Simulation summary

Formula, Space group, Case, expt., Theory, Remark, Result
(11-20)-oriented rhombohedral NaLuS2 surface, R-3m, 5.7 Å thick film, -, hybrid DFT (HSE06), -, calculated smallest direct gap 2.836 eV
(010)-oriented monoclinic Ba3Cd2Sb4 surface, C2/m, 4.9 Å thick film, -, PET-OMat-S (machine-learned potential), -, surface energy 0.4 J/m²
orthorhombic ordered W0.75Mo0.25SeTe, Pmm2, "Bi dopant on a Te site (Bi_{Te}) (next to 1 Mo and 2 W), Bi doping level: 25%", -, DFT (PBEsol), doubtful, net spin moment of the cell 0.000 μB; largest spin moment on one atom 0.001 μB
cubic EuPd2, Fd-3m, -, -, DFT (PBE), doubtful, density of states within about 0.4 eV of the Fermi level 1.387 states/eV per atom; spin polarisation near the Fermi level 68.66 %
LiSi2N3, Cmc21, -, band gap 6.4 eV (powder), r2SCAN+D4, -, calculated widest gap near the Fermi level 5.745 eV; calculated gap between filled and empty levels 5.745 eV
rhombohedral LaY2AlO6, R3, -, -, DFT (r2SCAN), -, formation energy -3.6 eV per atom
(110)-oriented cubic CsKSe surface, F-43m, 8.5 Å thick film, -, DFT (PBEsol), -, calculated band gap 1.6 eV
CaCO, -, "thin film exposing the (100) face, approximately 9 Å thick, with Ge on the outermost C sites", -, DFT-LDA, -, work function 3.9 eV
TiO2(B), -, "(100) surface, 17.5 Å thick film", "TiO2 (TiO2 (B), C2/m): band gap 3.0 eV (n-type)", SCAN, -, calculated band gap 3.2 eV
tetragonal Sr3Hg2, P4/mbm, -, -, r2SCAN+SOC, -, calculated band gap 0.0 eV
SnGe, Pmma, "(001) surface, 12.3 Å film, hydrogen-capped", -, DFT-LDA, -, surface energy relative to the bulk and H2 molecules 0.526 J/m²
orthorhombic K4HfCS6, Imm2, -, -, DFT (PBEsol), -, volume 28 Å³ per atom
monoclinic Al2B4N3P3, Cm, -, -, DFT (PBEsol), -, density of states within about 0.4 eV of the Fermi level 0.093 states/eV per atom
(100)-oriented monoclinic TaNO surface, C2/m, 12.4 Å thick film, -, HSE06@PBE, -, electron affinity 4.0 eV
(010)-oriented orthorhombic OsPtO4 surface, Cmmm, 6.4 Å thick film, -, RPBE, -, density of states within about 0.2 eV of the Fermi level 0.534 states/eV per atom
tetragonal BVS4, I-4, -, -, PET-OMat-S (machine-learned potential), -, elastic constant C44 15.75 GPa; Poisson's ratio (Hill average) 0.225; longitudinal speed of sound in a polycrystal 3.968 km/s; transverse speed of sound in a polycrystal 2.364 km/s; elastic Debye temperature 279.4 K
monoclinic ordered ZnSe0.5S0.25Te0.25, Pm, -, -, RPBE, doubtful: it includes the strain energy of another functional's geometry, formation energy -0.6 eV per atom
2H-SnS2, -, -, "a = 3.644 Å (CdI2 type, single crystal), density 4.5 g/cm³ (hexagonal)", PBE+D3(BJ), -, lattice constant a 3.667 Å; lattice constant c 5.800 Å; density 4.495 g/cm³; mean distance to the nearest neighbour 2.582 Å; mean distance from S to its 3 nearest neighbours 2.582 Å
cubic ordered CdTe0.25Se0.75, P-43m, -, -, DFT (PBEsol), -, volume 30 Å³ per atom
2H-WTe2, P63/mmc, "two-dimensional crystal, number of layers: 4", "WTe2 (1T', 6-layer polytype): band gap 0.06 eV (quantum spin Hall monolayer on bilayer graphene/6H-SiC, scanning tunneling spectroscopy)", DFT (PBE), -, calculated band gap 1.0 eV
BiSbSeTe2, -, "I dopant on a Te site (I_{Te}) (site 2 of 4) in a sheet, substitution level 1/8", -, DFT (PBEsol), doubtful: it includes the strain energy of another functional's geometry, substitution energy 0.1 eV
BiMoN3, -, two-dimensional crystal, -, DFT (PBE), -, lattice constant a 3.996 Å; height between the outermost atoms 3.489 Å
monoclinic W2MoS6, Cm, "two-dimensional crystal, number of layers: 2", -, rev-vdW-DF2, -, calculated band gap 1.3 eV
CuPt-ordered InGaSb2, R3m, "(11-20) surface, 6.6 Å film", -, DFT (PBE), doubtful: it includes the strain energy of another functional's geometry, surface energy 0.4 J/m²
(111)-oriented L12 LaSn3 surface, -, 11.1 Å thick film, -, DFT (PBE), -, mean distance to the nearest neighbour 3.270 Å; distance between the film's outermost nuclei 8.337 Å; shortest distance between two atoms 3.259 Å
(001)-oriented orthorhombic Sr2CuO3 surface, Immm, 19.0 Å thick film, -, DFT (PBE), doubtful, surface energy 0.6 J/m²
WMoTe4, Pmma, "sheet, 1 layer", -, rev-vdW-DF2, -, mean distance to the nearest neighbour 2.730 Å; height between the outermost atoms 3.635 Å; lattice constant a 3.532 Å; lattice constant b 6.119 Å
tetragonal Zn2SeO, P-4m2, -, -, DFT (PBEsol), doubtful, density of states within about 0.4 eV of the Fermi level 0.037 states/eV per atom
HfSiO4, I41/amd, "(110) surface, 11.6 Å film", -, DFT (PBE), doubtful: it includes the strain energy of another functional's geometry, surface energy 1.2 J/m²
W, -, "thin film exposing the (110) face, ~11 Å thick", -, DFT (PBEsol), -, work function 4.8 eV
orthorhombic Ru2CuAl, Pmn21, -, -, DFT (PBEsol), -, density of states within about 0.2 eV of the Fermi level 0.939 states/eV per atom
Ta, Im-3m, -, -, DFT (PBE), -, density of states within about 0.4 eV of the Fermi level 1.319 states/eV per atom